formula, space group, system, measured, method, remark, result
B2 YRh, -, uniaxially strained by -0.75% along [001], unstrained YRh (Pm-3m): volume 19.77 Å³/atom (diffraction), PET-OMAD-S (machine-learned potential), -, mean atomic volume 19.3 Å^3/atom
Ta3NbS10, "P4mm, tetragonal", pressurized to 2 GPa, -, DFT-PBE, -, DOS near EF (about ±0.4 eV) 0.423 states/eV per atom
t-Te, -, uniaxially strained by -0.75% along [11-20], "unstrained Te (trigonal, P3121): highest zone-centre phonon 140 cm⁻¹ (300 K, Raman scattering)", DFT-PBE, without LO-TO splitting, maximum zone-center phonon frequency (no LO-TO splitting) 126 cm-1
Ge5Si9, "Cm, monoclinic", -, -, GFN1-xTB (tight binding), -, mean atomic volume 22.8 Å^3/atom
zinc-blende CdSe, F-43m, -, "band gap 1.7 eV (zincblende, 300 K)", PBE+D3(BJ), -, calculated smallest direct gap 0.582 eV
Co3PtSi8, "Pmmm, orthorhombic", -, -, PET-OMat-S (machine-learned potential), -, Hill shear modulus 48.59 GPa; Hill-averaged Young's modulus 132.4 GPa
hR6-CaSi2, -, -, CaSi2 (P-3m1): volume 22.25 Å³/atom (diffraction), SevenNet-l3i5 (machine-learned potential), -, mean atomic volume 22.0 Å^3/atom
GeS2O6, "P2_1/c, monoclinic", -, -, DFT-PBEsol, -, average electron effective mass 0.66 m0
SrRu2NbO6, "Fm-3m, cubic", -, -, SevenNet-0 (machine-learned potential), -, mean atomic volume 11.9 Å^3/atom
MgHgS2, "P-4m2, tetragonal", -2.4% (001) biaxial strain, -, DFT-PBE, -, strain-induced change in total energy 4.610 meV/atom; average in-plane stress (σxx + σyy)/2 (tensile > 0) -1.216 GPa
o-ZrRuP, -, "uniaxial strain ∥ [001]: +1%, transverse dimensions constant", -, DFT-PBEsol, -, DOS near EF (about ±0.4 eV) 0.562 states/eV per atom; strain-induced change in total energy 1.852 meV/atom; uniaxial stress σ (positive in tension) 3.776 GPa
Nb3WO8, Cmmm, -, -, PET-OMat-S (machine-learned potential), -, B0 217 GPa